Simulation summary

La2SbTe (space group R3m, rhombohedral); r2SCAN; density: 6.209 g/cm³; mean distance to the nearest neighbour: 3.235 Å; lattice constant a: 4.513 Å; lattice constant c: 23.97 Å; mean distance from the La site to its 6 nearest neighbours: 3.285 Å
HgAl4Sb4S (space group R3m, rhombohedral); PET-OMat-S (machine-learned potential); volume: 30 Å³/atom
TiNbVBi (space group I4/mmm), +1% biaxial strain in the (100) plane; PET-OMAD-S (machine-learned potential) (remark: without LO-TO splitting); highest zone-center phonon: 235 cm-1
HfS (space group I41md, tetragonal), -1% (001) biaxial strain; PBEsol; energy relative to the unstrained cell: 3.504 meV/atom; mean in-plane stress, positive in tension: -3.417 GPa
spinel ZnGa2O4 (space group Fd-3m), +3% uniaxial strain along [110], other dimensions held; GFN1-xTB (tight binding) (remark: without LO-TO splitting); highest zone-center phonon: 497 cm-1 [lab value: unstrained ZnGa2O4 (Fd-3m): highest zone-centre phonon = 706 cm⁻¹ (powder, Raman)]
ZnSnF6 (space group R-3), +3% biaxial strain in the (0001) plane; r2SCAN; calculated smallest direct gap: 4.620 eV
ilmenite MgSnO3; PBEsol; highest zone-centre vibration of the computed cell: 615.2 cm⁻¹
AlIn3N2PAs (space group Pm, monoclinic); HSE06; volume: 19 Å³/atom
Ca2La4CoNi3 (space group Cm, monoclinic), -1% (001) biaxial strain; r2SCAN; volume: 26 Å³/atom
Na2CuTaS4 (space group I-42m, tetragonal); HSE06; volume: 24 Å³/atom
MoPt5 (space group Cmmm); r2SCAN; density of states within about 0.2 eV of the Fermi level: 1.050 states/eV per atom
Pt7Ag (space group Fm-3m, cubic); PET-OMat-S (machine-learned potential) (remark: without LO-TO splitting); highest zone-center phonon: 205 cm-1
TaPd5 (space group Cmmm, orthorhombic); HSE12s+SOC; density of states within about 0.2 eV of the Fermi level: 0.369 states/eV per atom
BaLiMg2 (space group P4/mmm, tetragonal); HSE06; formation energy: 0.2 eV/atom
WRh4 (space group I4/m, tetragonal); PBEsol+DMFT; calculated band gap: 0.0 eV
half-Heusler ZrCoAs, +2.4% (001) biaxial strain; LDA; calculated smallest direct gap: 1.911 eV